Calculations on tetragonal TiNiAg(1 1 0) (space group I4mm) (13.4 Å thin film) with HSE06 (remark: doubtful: it includes the strain energy of another functional's geometry) yield an E_surf of 1.71 J/m^2. Calculations on orthorhombic MgY6Ru5 (space group Immm) with r2SCAN yield a lattice parameter along the a axis of 4.883 Å, a length of lattice vector b of 6.919 Å, a c of 14.52 Å, a mass per unit volume of 7.199 g/cm3, an average nearest-neighbour interatomic distance of 2.930 Å and a separation of the closest pair of atoms of 2.906 Å. Calculations on a (10-10)-oriented film of Mg3La3PdIn2 (approximately 13 Å thick, indexed in the ordered unit cell, with Al on the outermost In sites) with HSE06 yield a D(E) averaged from about 0.2 eV below to about 0.2 eV above E_F of 0.801 states/eV per atom. Calculations on cubic Ba2CdTeO6(1 1 0) (space group Fm-3m) (5.9 Å thin film) with HISS+SOC yield a calculated band gap of 3.24 eV. In the lab, bulk Ba2CdTeO6 (I4/m) shows a band gap of 3.3 eV (powder, diffuse reflectance). Calculations on substitutional mercury on the aluminum site in tetragonal AgAlSnTe4 (space group I-4) (1 out of 5) with r2SCAN yield a lattice parameter along the a axis of 6.276 Å, a c of 12.03 Å, a mean dopant–neighbour distance over the 4 closest atoms of 2.839 Å and a change in cell volume per atom of -0.418 %. Calculations on hexagonal Mg4Ir2GeSi(11-20) (space group P-6m2) (4.2 Å thin film) with PBEsol yield an E_surf of 1.36 J/m^2. With SCAN+rVV10, we obtain for a neutral vacancy on the palladium sublattice (site 3 of 4) in tetragonal PtPd9Bi2 (space group P4/mmm) (24-atom cell, chemical potentials of the pure elements) (remark: doubtful: it includes the strain energy of another functional's geometry) an E_f of 0.66 eV. Calculations on tetragonal Cr8Sn (space group I4/mmm) with r2SCAN yield a V/N of 12.3 Å³ per atom. With PBEsol, we obtain for a (10-10) film of FePt2 (about 13 Å thick, with Mn for the outermost Fe) a vacuum work function of 5.08 eV. Calculations on a neutral native sulfur interstitial in tetragonal FeIn2S4 (iron indium sulfide) (space group I-42m) (35-atom cell, chemical potentials of the pure elements) with PBEsol yield an E_f of 1.30 eV. Calculations on a neutral vacancy on the gallium sublattice (next to 2 Ca, 8 Ga and 2 Ni) in orthorhombic CaNiGa4 (space group Pmma) (supercell size: 24 atoms) with PBEsol yield a D(E) averaged from about 0.4 eV below to about 0.4 eV above E_F of 0.279 states/eV per atom. With HSE06, we obtain for triclinic Al2In4PAs5 (space group P1) an excess enthalpy over a mechanical mixture of R3 In6PAs5 and R3 Al6PAs5 of 7.194 meV per atom. Calculations on cubic K3GaH6 (space group Fm-3m) with PBEsol+D3(BJ) yield a V/N of 14.3 Å³ per atom. Calculations on trigonal BaCaAg2Zn2 (space group P-3m1) with HSE06 (remark: doubtful: it includes the strain energy of another functional's geometry) yield a ΔH_f of -0.24 eV per atom. Calculations on monoclinic CaAgGe2(0 1 0) (space group P2_1/m) (6.4 Å thin film) with HISS (remark: doubtful) yield a vacuum work function of 3.61 eV. With HSE06, we obtain for orthorhombic EuIrSn2(0 0 1) (space group Cmcm) (11.2 Å thin film) a net spin moment of 1.77 μ_B/atom. Calculations on monoclinic ordered In0.375Ga0.625N (space group Cm) with optB88-vdW yield a calculated widest DOS gap near the Fermi level E_F of 0.750 eV and a calculated energy gap between occupied and unoccupied states of 0.750 eV. Calculations on Sn substituting for In in CoNi2InSb (space group P-6m2) (1 in 6) with PBEsol yield a lattice parameter along the a axis of 4.124 Å, a c of 5.116 Å, a mean dopant–neighbour distance over the 8 closest atoms of 2.648 Å and a change in cell volume per atom of -0.091 %. With MACE-MPA-0 (machine-learned potential), we obtain for a neutral zinc antisite on the rhodium site in tetragonal TaRhCoZn (space group I-4m2) (32-atom cell, chemical potentials of the pure elements) an E_f of 1.61 eV. With r2SCAN, we obtain for a neutral hydrogen interstitial in monoclinic Eu2SO6 (space group C2/c) (36-atom cell, chemical potentials of the pure elements) an E_f of -1.10 eV. With r2SCAN+D3(BJ)-ATM, we obtain for Ga substituting for Mg in Ca3MgO4 (space group Cmmm) (1 in 4) a calculated widest DOS gap near the Fermi level E_F of 2.125 eV and a calculated energy gap between occupied and unoccupied states of 0.755 eV. Calculations on Ge substituting for Ga in Zn2GaNO2 (space group Cmc21) (1 in 6) with MACE-MPA-0+D3(BJ) (machine-learned potential) yield an energy of substitution of 1.18 eV. Calculations on Ac2CoSnO6 (space group C2/m) with r2SCAN (remark: not the ground state) yield a lattice parameter along the a axis of 9.991 Å, a length of lattice vector b of 5.728 Å and a c of 5.816 Å. Calculations on a neutral bismuth antisite on the arsenic site (5-fold site) in tetragonal Ba2Ag4BiAs3 (space group P-4m2) (30-atom cell, chemical potentials of the pure elements) with PET-OMat-S (machine-learned potential) yield an E_f of 0.50 eV.